First-principles data

| compound | symmetry | case | expt. | theory | remark | result |
|---|---|---|---|---|---|---|
| CsMgBeI5 | P1 | - | - | PBEsol | - | bulk modulus 7 GPa |
| CrFeSe2 | P-4m2 | - | - | rVV10 | not the ground state; without LO-TO splitting | highest zone-center phonon frequency 332 cm-1 |
| Al₇Ag | Fmmm | - | - | r2SCAN | - | lattice constant a 5.711 Å; lattice constant b 7.979 Å; lattice constant c 11.38 Å; density 3.800 g/cm³; mean distance to the nearest neighbour 2.821 Å |
| GeSn₂Te₃ | C2/m | - | - | r2SCAN | - | lattice constant a 7.629 Å; lattice constant b 4.406 Å; lattice constant c 10.83 Å; density 6.321 g/cm³; mean distance to the nearest neighbour 3.097 Å; mean distance from Ge to its 6 nearest neighbours 3.031 Å |
| Si₅CGe₄ | I4̄m2 | - | - | HSE06 | - | shear modulus (Hill average) 70.81 GPa; Young's modulus (Hill average) 171.5 GPa; elastic constant C11 197.7 GPa; elastic constant C12 36.39 GPa; elastic constant C13 61.65 GPa; elastic constant C33 174.9 GPa |
| Li₂BeSiTe₄ | I4̄ | - | - | r2SCAN | without LO-TO splitting | highest zone-center phonon frequency 435 cm-1 |
| ordered Mg₀.₆Zn₀.₄S | R3m | - | - | r2SCAN | - | density 2.825 g/cm³; mean distance to the nearest neighbour 2.383 Å; lattice constant a 3.920 Å; lattice constant c 48.22 Å; mean distance from the Mg site to its 4 nearest neighbours 2.429 Å |
| Ru₄WTi₃ | Pmmm | - | - | HSE06 | - | formation energy -0.7 eV/atom |
| Al₇CuLa₂ | P4mm | - | - | PBEsol | doubtful: the average over energy may be far from the value at the Fermi level itself, and can even change the other way | density of states within about 0.2 eV of the Fermi level 0.392 states/eV per atom |
| NbRhSn | F-43m | +1.5% uniaxial strain along [111] | unstrained NbRhSn (F-43m): volume 19.21 Å³/atom (diffraction) | PBEsol | - | volume 19 Å³/atom |
| AlTaTiC | P6̄m2 | - | - | PBEsol | - | density of states within about 0.2 eV of the Fermi level 0.346 states/eV per atom |
| Mg₂RaTeS₂ | Immm | - | - | r2SCAN | - | formation energy -1.7 eV/atom |
| TiNbNi2Zn2 | P-3m1 | - | - | rVV10 | - | density of states within about 0.2 eV of the Fermi level 0.493 states/eV per atom |
| ordered InSi₀.₂₅Ge₀.₇₅P | Cm | - | - | HSE06 | - | volume 25 Å³/atom |
| ordered InP₀.₂As₀.₄Sb₀.₄ | C2/m | under +4.5% shear between [001] and [010] | - | r2SCAN | - | density of states within about 0.2 eV of the Fermi level 0.463 states/eV per atom; energy relative to the unstrained cell 4.494 meV/atom; shear stress 1.336 GPa |
| CrMgBr₆ | R3̄ | - | - | PBEsol+SOC | - | density of states within about 0.2 eV of the Fermi level 0.514 states/eV per atom; largest spin moment on one atom 2.488 μB; largest orbital moment on one atom, in size 0.010 μB |
| CdZnSn | P63mc | - | - | AM05 | - | formation energy 0.1 eV/atom |
| B₅N₄P | I4̄ | - | - | PBEsol | - | transverse speed of sound in a polycrystal 9.313 km/s; elastic Debye temperature 1596 K |
| scheelite-type barium tungstate | - | pressure: 6 GPa | BaWO4 (I41/a) at ambient pressure: refractive index 1.84 | r2SCAN | - | lowest optical phonon at the zone centre (negative if imaginary) 57.88 cm⁻¹; mean electronic relative permittivity 3.472; long-wavelength refractive index (mean over directions) 1.863; birefringence (extraordinary less ordinary index) 0.005 |
| ordered Mg₀.₇₅Hg₀.₂₅Se | R3̄m | - | - | MACE-MPA-0 (machine-learned potential) | - | formation energy -0.9 eV/atom |
| GaNi₂Co | P4/mmm | uniaxial [001] strain of -3% | - | HSEsol | - | net magnetic moment 0.5 μB/atom |
| MgInZr₂ | P4/mmm | lattice fixed to that of Zr₂InAl | - | LDA | - | calculated band gap 0.0 eV |
| CuSn | R3̄m | - | - | PBEsol | - | formation energy 0.1 eV/atom |
| CuPbBi | F-43m | - | - | r2SCAN | - | bulk modulus 60 GPa |